Simulation summary

Formula	Symmetry	Theory	Remark	Result	lab value
strontium magnesium nickel oxide (SrMg30NiO32)	P4/mmm, No. 123	r2SCAN+U	-	average atomic basin volume of strontium from Bader analysis 13.1 Å³; average atomic basin volume of magnesium from Bader analysis 4.5 Å³; average atomic basin volume of nickel from Bader analysis 8.6 Å³; average atomic basin volume of oxygen from Bader analysis 14.2 Å³	-
TiNb3In intermetallic	C2/m, No. 12	r²SCAN	-	volume per atom 18.5 Å3/atom	-
sodium silver indium bromide (Na2AgInBr6)	R3, No. 146	r2SCAN+rVV10	-	mean Bader charge on sodium atoms 0.87 e; mean Bader charge on silver atoms 0.56 e; mean Bader charge on indium atoms 1.52 e; mean Bader charge on bromine atoms -0.64 e	-
Mg5Au4Al4 intermetallic	I4/m, No. 87	r²SCAN	-	11 component of the elastic stiffness tensor in Voigt notation 121 GPa; 12 component of the elastic stiffness tensor in Voigt notation 61.5 GPa; 13 component of the elastic stiffness tensor in Voigt notation 65.8 GPa; 33 component of the elastic stiffness tensor in Voigt notation 127 GPa; 44 component of the elastic stiffness tensor in Voigt notation 39.4 GPa; 66 component of the elastic stiffness tensor in Voigt notation 24.7 GPa	-
lithium americium titanium oxide (LiAmTiO4)	P4/nmm, No. 129	r²SCAN	-	minimum titanium–oxygen bond distance d_min 1.78 angstrom; minimum lithium–oxygen bond distance d_min 2.00 angstrom; minimum americium–oxygen bond distance d_min 2.31 angstrom	-
La2Mg4RhPd intermetallic	Amm2, No. 38	r²SCAN	metallic, and in good metals electrons carry most of the heat	ratio of bulk to shear moduli (K/G) 2.36; P-wave velocity VP 4.07 km s⁻¹; transverse elastic wave velocity vt 2.12 km s⁻¹; Debye velocity 2.37 km s⁻¹; Debye temperature 246 K; glass limit of κ_lat 0.56 W/mK	-
PtSi	R-3m	r²SCAN	-	optical absorption per unit volume of a small spherical particle in water between 400 and 700 nm 23 μm²/μm³; optical absorption per unit volume of a small spherical particle in water between 700 and 1350 nm 4.0 μm²/μm³	-
calcium lead tin chloride (CaPb2SnCl8)	P2/m, No. 10	HSE06	-	theoretical smallest direct gap 4.05 eV; theoretical band gap in the presence of spin-orbit coupling 3.17 eV; theoretical smallest direct gap including spin–orbit coupling (SOC) 3.48 eV	-
ordered La3PTe0.5S1.5	C2/m, No. 12	r2SCAN+rVV10	-	46 component of the elastic stiffness tensor in Voigt notation -12.2 GPa	-
manganese bismuth telluride	R-3m, No. 166	HSE06	-	theoretical smallest direct gap 1.20 eV	band gap = 0.17 eV (single crystal, 30 K, infrared interband onset)
C4H12Br4PtS2	P21/c, No. 14	HSE06	-	theoretical smallest direct gap 2.85 eV; theoretical band gap in the presence of spin-orbit coupling 2.75 eV; theoretical smallest direct gap including spin–orbit coupling (SOC) 2.77 eV	-
NbIrCuGa intermetallic	F-43m, No. 216	r²SCAN	-	minimum iridium–gallium bond distance d_min 2.67 angstrom; minimum niobium–copper bond distance d_min 2.67 angstrom; minimum niobium–iridium bond distance d_min 2.67 angstrom	-
thallium thulium bismuth selenide (Tl3Tm2BiSe6)	C2/m, No. 12	r2SCAN+rVV10	-	valence-band separation Ev1 − Ev2 1.07 eV	-
SrLaFeSnO6	Pc	r2SCAN+U	-	G 80.7 GPa; elastic modulus 209 GPa; Poisson's ratio 0.29; crystal density 6.45 g/cc; hydrostatic bulk modulus 167 GPa; universal anisotropy index A^U 0.08	-
rubidium thallium silver bromide (Rb2TlAg2Br7)	I4/mmm, No. 139	r2SCAN+rVV10	-	L* 27; colour parameter a* 33; colour coordinate b* 6; colour coordinate C* (CIELAB) 33	-
Rb2PtClF3	Amm2, No. 38	r²SCAN	-	minimum platinum–fluorine bond distance d_min 1.99 angstrom; minimum platinum–chlorine bond distance d_min 2.27 angstrom; minimum rubidium–fluorine bond distance d_min 2.85 angstrom	-